DFT results

Q: What does DFT (r2SCAN) give for C6I2N4S2 [P21/c] (at 6 GPa)?
A: The computed minimum direct energy gap is 0.536 eV.

Task: estimate the HSE06+D3 result for C3H9BrSn [P21/m, no. 11].
Answer: computed minimum direct energy gap 5.724 eV

Q: What does DD-RSH-CAM give for ordered CdAl0.5In1.5O4 [R-3m, no. 166]?
A: The computed minimum direct energy gap is 3.949 eV.

Task: estimate the TASK result for HgO [P3221] (+2% uniaxial strain along [11-20]).
Answer: computed minimum direct energy gap 2.255 eV

Q: What does hybrid DFT (HSE06) give for Ti2Fe2Ir2AlGa [P-4m2]?
A: The computed minimum direct energy gap is 1.540 eV.

Experimentally, Hf3N4 (I-43d) has a band gap of 1.8 eV (at an unstated temperature, by x-ray absorption and emission).
Q: What does DD-r2SCANH+SOC give for Th3P4-type Hf3N4?
A: The computed minimum direct energy gap is 1.849 eV.

Task: estimate the DFT (LDA) result for C2H12Ga2N2 [P21/c, no. 14] (at 4 GPa).
Answer: computed minimum direct energy gap 4.344 eV

Task: estimate the hybrid DFT (HSE06) result for RbCuGe2 [P42/mmc, no. 131] (remark: doubtful: two programs disagree under PBEsol).
Answer: computed minimum direct energy gap 1.194 eV